compound  symmetry  system  measured  method  remark  highest-frequency Γ mode without LO–TO splitting [cm-1]
Cu2CaSiS3Se  Cm  -  -  r2SCAN  without LO-TO splitting  514
ZnAsInS4  Imma  -  -  PET-MAD-S 1.6+D3(BJ) (machine-learned potential)  without LO-TO splitting  357
Ga2TeSe  P4mm  -  -  optB88-vdW  without LO-TO splitting  189
ordered PbSnSeTe0.5S0.5  Cm  ε_[010] = +1.6%, uniaxial  -  HSE06  without LO-TO splitting  179
HfNb2N  P4/nmm  -  -  PBEsol  without LO-TO splitting  558
beryllium mercury selenide BeHg4Se5  I-4  -  -  PBEsol  without LO-TO splitting  449
ZrRh2  P63/mmc  -  -  HSE06  without LO-TO splitting  212
Mg2ZrTiO6  C2/m  -  -  SevenNet-l3i5 (machine-learned potential)  without LO-TO splitting  776
anti-K2NiF4-type Ca4As2O  -  -  -  r2SCAN  without LO-TO splitting  429
ordered MgS0.5Se0.5  R-3m  -  -  r2SCAN  without LO-TO splitting  351
Cd2ZnSeTe2  I-4m2  at the lattice parameters of Hg2ZnSeTe2  -  LDA  without LO-TO splitting  190
GeSi3  I-42d  -  Si0.75Ge0.25 (diamond-type random alloy, Fd-3m): highest zone-centre phonon 502 cm⁻¹ (film, 300 K, Raman scattering)  r2SCAN  without LO-TO splitting  501